DFT results

[r²SCAN] Fe₇Co₅Pd₂ in P4/mmm, Zn replacing Fe (site 3 of 4), dopant: Zn, 14.3%: density of electronic states g(E) within roughly 0.4 eV on either side of the Fermi level = 0.461 states/eV per atom, spin polarisation near the Fermi level = -45.47 %, net spin magnetic moment per cell = 26.97 μB, highest spin moment of any atom = 3.126 μB
[r²SCAN] PbFe₂SnO₆(110) surface in Pmn2₁, slab thickness = 8.9 Å (remark: not the ground state; doubtful: it includes the strain energy of another functional's geometry): surface energy σ = 0.83 J m⁻²
[r²SCAN] LaZnGe in I-4m2: bulk modulus = 75 GPa
[PET-OMat-S (machine-learned potential)] ScMn₃S₄ in Pm-3m (remark: not the ground state): cell volume per atom = 17.1 Å³ per atom
[r2SCAN+SOC] D024 TiPd₃ in P6₃/mmc, In replacing Pd (site 2 of 2), substitution level 1/36 (remark: doubtful: it includes the strain energy of another functional's geometry): energy of substitution = 0.73 eV
[PBEsol] Ni₃In in P6₃/mmc, vanadium replacing In, dopant: V, 25%: lattice parameter a = 5.180 Å, c-axis lattice parameter = 4.142 Å, average distance from the impurity site to the 12 nearest atoms = 2.547 Å, volume change per atom = -3.782 %
[PBEsol] HfNb17C15 in Cm: density of electronic states g(E) within roughly 0.4 eV on either side of the Fermi level = 0.325 states/eV per atom
[PBEsol] AgCu₃In in P-1: bulk modulus = 119 GPa
[PBEsol] spinel CuCr₂Se₄: cell volume per atom = 19.1 Å³ per atom; vs experimental value: volume = 19.72 Å³/atom (293 K, diffraction)
[LDA] Mg₄Sn₃ in Immm: density of electronic states g(E) within roughly 0.4 eV on either side of the Fermi level = 0.385 states/eV per atom
[r2SCAN+rVV10] PdNi₂B in Cmcm: density of electronic states g(E) within roughly 0.2 eV on either side of the Fermi level = 0.605 states/eV per atom
[HSE06] La₂NTe in Cccm, neutral vacancy on the Te sublattice, 32-atom supercell, referenced to the pure elements (remark: doubtful: it includes the strain energy of another functional's geometry): energy of formation = 3.64 eV
[LDA] MnWIr₆ in P-6m2 (remark: not the ground state; doubtful: it includes the strain energy of another functional's geometry): formation energy per atom = -0.21 eV per atom
[Stillinger-Weber (force field)] Cd₂Hg₃S₃Se₂ in Imm2: Voigt–Reuss–Hill shear modulus = 27.30 GPa, Young's modulus (Voigt–Reuss–Hill average) = 71.12 GPa, Voigt-Reuss-Hill Poisson ratio ν_VRH = 0.303, speed of sound (longitudinal, polycrystalline) = 3.749 km/s, isotropic aggregate V_S = 1.994 km/s, Debye temperature (elastic) = 223.5 K
[HSE06] scheelite-type yttrium orthovanadate, neutral vacancy on the Y sublattice, 24 atoms/cell: computed largest energy gap near the Fermi level = 2.188 eV, computed HOMO-LUMO gap = 0.564 eV, net spin magnetic moment per cell = 3 μB, highest spin moment of any atom = 0.461 μB; vs experimental value: undoped YVO4 (zircon, I41/amd): band gap = 3.8 eV (single crystal, optical absorption and reflectance)
[HSE06] MgGe2O5 in Pbam: computed bandgap = 4.78 eV
[r²SCAN] CsRbH₂ in P4/mmm, neutral Rb on the Cs site, 32 atoms/cell: computed largest energy gap near the Fermi level = 2.848 eV, computed HOMO-LUMO gap = 2.848 eV
[BLYP] Mg₅Ni in P4/mmm: density of electronic states g(E) within roughly 0.2 eV on either side of the Fermi level = 0.447 states/eV per atom
[LDA] AuCu₂GeTe₄ in I-42m, neutral Ge self-interstitial, 32 atoms/cell: density of electronic states g(E) within roughly 0.4 eV on either side of the Fermi level = 0.307 states/eV per atom
[HISS] Ni₂PbPtO₆ in R3, neutral interstitial Li atom, 40 atoms/cell: net spin magnetic moment per cell = 0.062 μB, highest spin moment of any atom = 1.726 μB
[HSE06] Pt₂ZnGa₂(100) surface in P4/mbm, slab thickness = 6.9 Å (remark: doubtful: it includes the strain energy of another functional's geometry): surface energy σ = 1.55 J m⁻²
[LDA] Ga₇P₃As₂Sb₂ in Cm: computed largest energy gap near the Fermi level = 0.328 eV, computed HOMO-LUMO gap = 0.328 eV
[optB88-vdW] Ta₂WMoC₄ in P3m1, Hf replacing Ta (site 1 of 2), substitution level 1/8: density of electronic states g(E) within roughly 0.4 eV on either side of the Fermi level = 0.507 states/eV per atom
[PBEsol] Cu₃Ge (copper germanide) in Pm-3m, (311)-oriented surface, slab thickness = 6.6 Å: surface energy σ = 1.39 J m⁻²